Simulation summary

* orthorhombic K3ReS4 (space group Cmc21): r2SCAN+rVV10 average volume per atom 27.6 Å³ per atom
* tetragonal CeAu2Si2 (space group I4/mmm): DFT-r2SCAN average volume per atom 19.1 Å³ per atom [measured: volume = 18.89 Å³/atom (diffraction)]
* rhombohedral Mg3Rh2Ga2 (space group R-3m): DFT-r2SCAN average volume per atom 16.3 Å³ per atom
* monoclinic Rb2Cu3PaCl12 (space group C2/m): r2SCAN+U+rVV10 average volume per atom 28.6 Å³ per atom
* cubic Sc3CBi (space group Pm-3m): DFT-r2SCAN average volume per atom 19.0 Å³ per atom
* cubic Na10EuSn12 (space group I-43m): DFT-r2SCAN average volume per atom 30.8 Å³ per atom [measured: volume = 30.70 Å³/atom (diffraction)]
* orthorhombic Hf3Ir2Zn (space group Cmmm): DFT-r2SCAN average volume per atom 17.5 Å³ per atom
* orthorhombic SrYAgTeSe2 (space group Cmcm): r2SCAN+rVV10 average volume per atom 27.7 Å³ per atom
* orthorhombic KLiPaS3 (space group Cmcm): DFT-r2SCAN average volume per atom 25.1 Å³ per atom
* tetragonal HfTi2InC (space group P4/mmm): DFT-r2SCAN average volume per atom 16.3 Å³ per atom
* orthorhombic Nd3TaO7 (space group C2221): DFT-r2SCAN average volume per atom 14.7 Å³ per atom [measured: volume = 14.38 Å³/atom (298 K, diffraction)]
* hexagonal Ba2Pd12Si7 (space group P-6): DFT-r2SCAN average volume per atom 16.7 Å³ per atom